C12H8CuI2N2O4 (P21/c): theory against experiment

### Volume
| source | value | notes |
|---|---|---|
| lab | 13.71 Å³/atom | 293 K, diffraction |
| r2SCAN+rVV10 | 13.07 Å³/atom | calculated |